Simulation summary

* Pb2RuSnO6 [I4/m, #87]: DFT (PBEsol) net magnetic moment 0.2 μB per atom
* Rb2SnCl6 (rubidium hexachlorostannate) [Fm-3m, #225], P = 1 GPa: HSE06 hybrid DFT computed band gap 3.7 eV [measured: Rb2SnCl6 (Fm-3m) at ambient pressure: optical gap = 4.42 eV (powder, diffuse reflectance)]